cubic Ba₂BiS₆Ta [#225], under an applied pressure of 2 GPa
functional: PET-OMat-S (machine-learned potential)
volume: 26.3 Å³/atom

hexagonal C₂GeTi₃ [#194], under an applied pressure of 1.5 GPa
functional: PET-OMat-S (machine-learned potential)
volume: 12.3 Å³/atom

tetragonal HfO₆Sr₂Ti [#83], (001)-plane biaxial strain: -1.5%
functional: GGA-PBE
volume: 12.9 Å³/atom

orthorhombic NSn₂Te [#25]
functional: GGA-PBE
volume: 23.8 Å³/atom

tetragonal Ga₂PbTe₄ [#119], under an applied pressure of 3 GPa
functional: PET-MAD-S 1.6 (machine-learned potential)
volume: 29.5 Å³/atom

trigonal Ge₂SbTe₅Y [#156], (0001)-plane biaxial strain: +0.75%
functional: rev-vdW-DF2
volume: 30.6 Å³/atom

orthorhombic Hf₃O₈Zr [#38], ε_[010] = -2.4%, uniaxial
functional: GGA-PBEsol
volume: 10.8 Å³/atom

alpha-quartz silicon(IV) oxide [#152], (0001)-plane biaxial strain: +1.2%
functional: GGA-PBEsol
volume: 13.2 Å³/atom
experiment: unstrained SiO2 (P3221): volume 12.54 Å³/atom (diffraction)